Calculations on K₄H₂S (R-3m) with r2SCAN+rVV10 yield a volume of 31.0 Å³/atom. Calculations on Zr6Rh2Ag (I4/mcm) with DFT (r2SCAN) yield a volume of 20.2 Å³/atom. Calculations on NaMo₂O₄ (P2₁/m) with r2SCAN+rVV10 yield a volume of 11.8 Å³/atom. With DFT (r2SCAN), we obtain for KTaCl₆ (F-43m) a volume of 30.8 Å³/atom. Calculations on ZrNiAl (P-62m) with DFT (r2SCAN) yield a volume of 15.8 Å³/atom. Calculations on CoWF6 (C2) with r2SCAN+U yield a volume of 12.7 Å³/atom. With DFT (r2SCAN), we obtain for CaMn₂SnS₆ (C2/m) a volume of 22.5 Å³/atom. With r2SCAN+rVV10, we obtain for Ba₃HgCd₅P₆ (P31m) a volume of 25.4 Å³/atom. With DFT (r2SCAN), we obtain for YAuSb (P6₃/mmc) a volume of 25.8 Å³/atom. Calculations on BiRhTe (Pmn2₁) with DFT (r2SCAN) yield a volume of 24.5 Å³/atom. Calculations on α-CsReO4 (I41/amd) with DFT (r2SCAN) yield a volume of 21.5 Å³/atom. With DFT-PBE, we obtain for PtCuAl₃ (P3m1) a volume of 15.8 Å³/atom. Calculations on CsSnF₃ (R3m) with r2SCAN+rVV10 yield a volume of 21.9 Å³/atom. Experimentally, CsSnF3 (P21/c) has a volume of 22.72 Å³/atom (296 K, diffraction). With r2SCAN+U, we obtain for CoV₂O₅F₂ (Pnc2) a volume of 13.5 Å³/atom. Calculations on AcSbP (P4/nmm) with DFT (r2SCAN) yield a volume of 29.4 Å³/atom. Calculations on KCuMn₃S₄ (Ima2) with DFT-PBE yield a volume of 23.2 Å³/atom. With DFT (r2SCAN), we obtain for Pb₂HgWO₆ (P-1) a volume of 17.2 Å³/atom. Calculations on Cs₂MnCl₅ (Pnma) with r2SCAN+U yield a volume of 30.6 Å³/atom. With hybrid DFT (HSE06), we obtain for MgCr₂HfN₄ (P2/m) a volume of 9.8 Å³/atom. With r2SCAN+U, we obtain for NaMnB₂O₅ (P-1) a volume of 10.5 Å³/atom. With r2SCAN+rVV10, we obtain for TlHg₂SbTe₄ (R-3m) a volume of 34.4 Å³/atom. With DFT-PBE, we obtain for Ruddlesden–Popper K₂SrTa₂O₇ a volume of 14.8 Å³/atom. Experiment gives it a volume of 14.42 Å³/atom (diffraction). Calculations on LiAl(CN₂)₂ (Pnnm) with DFT-PBEsol yield a volume of 9.8 Å³/atom. Calculations on Co₃Fe₈O₁₆ (P2) with r2SCAN+U yield a volume of 10.8 Å³/atom. With DFT (r2SCAN), we obtain for KNa₂BiF₆ (Pmn2₁) a volume of 13.7 Å³/atom. Calculations on Ac2HfSeS4 (Pmc21) with r2SCAN+rVV10 yield a volume of 24.5 Å³/atom. With DFT (r2SCAN), we obtain for YAg₂Ge₂ (I4/mmm) a volume of 19.6 Å³/atom. Calculations on ordered Cd₀.₅Zn₀.₅S (Pmc2₁) with r2SCAN+rVV10 yield a volume of 22.0 Å³/atom. With HSEsol, we obtain for cubic CsCdBr₃ a volume of 32.7 Å³/atom. Experiment gives it a volume of 30.28 Å³/atom (diffraction). With DFT (r2SCAN), we obtain for Ba₃Sn₅ (Cmcm) a volume of 35.6 Å³/atom. In the lab, it shows a volume of 34.51 Å³/atom (diffraction). With r2SCAN+rVV10, we obtain for LaAuO (Pnma) a volume of 19.1 Å³/atom. Calculations on La2CrO2I4 (C2/m) with r2SCAN+U yield a volume of 29.9 Å³/atom.